First-principles data

crystal; space group; case; method; remark; result; lab value
IrAl3; Pm-3m, #221; -; PET-MAD-S 1.6 (machine-learned potential); -; "longitudinal acoustic velocity (polycrystalline average) 5.343 km/s; aggregate shear-wave velocity V_S 2.772 km/s; Debye temperature Θ_D from the average sound velocity 381.3 K"; -
bismuth oxyselenide; I4/mmm, #139; [001] axis strained uniaxially by -1.6%; PBEsol+D3(BJ); without LO-TO splitting; highest optical phonon frequency at Γ 468 cm^-1; -
CoNi2Pd; P2/m, #10; -; PBEsol; -; ΔH_f 0.08 eV/atom; -
Fe5Co3; Im-3m, #229; (111)-plane biaxial strain: -3%; CHGNet 0.3.0 (machine-learned potential); -; "strain energy 18.09 meV/atom; mean in-plane stress (negative in compression) -8.887 GPa"; -
calcium metaniobate; P42/mnm, #136; -; PW91; -; harmonic average of the effective mass of holes over crystal directions 2.457 m_0; -
Ge2Ga2S5; P-3m1, #164; -; LDA; -; density of electronic states g(E) within roughly 0.2 eV on either side of the Fermi level 0.109 states/eV per atom; -
elemental silicon; -; -; HSE06@PBE; -; calculated minimum direct band gap 3.301 eV; smallest direct gap = 3.4 eV (300 K)
ScGe2SbTe5; P3m1, #156; -; PBEsol; doubtful: it includes the strain energy of another functional's geometry; ΔH_f -0.40 eV/atom; -
wurtzite zinc telluride; -; -; RPBE; -; bulk modulus 34 GPa; ZnTe (F-43m): bulk modulus = 51 GPa
RuCoAl2; P4/mmm, #123; -; PBEsol; -; frequency of the lowest Γ-point optical mode (negative values denote imaginary frequencies) 183.5 cm^-1; -
zinc-blende ZnS; F-43m; +1% biaxial strain in the (111) plane; PBEsol; -; volume 19.5 Å³/atom; unstrained ZnS (F-43m): volume = 19.84 Å³/atom (diffraction)
ordered W0.5Mo0.5SSe; P3m1, #156; +4.5% biaxial (0001) strain at constant perpendicular cell length; PBE+D3(BJ); -; frequency of the lowest Γ-point optical mode (negative values denote imaginary frequencies) 24.68 cm^-1; -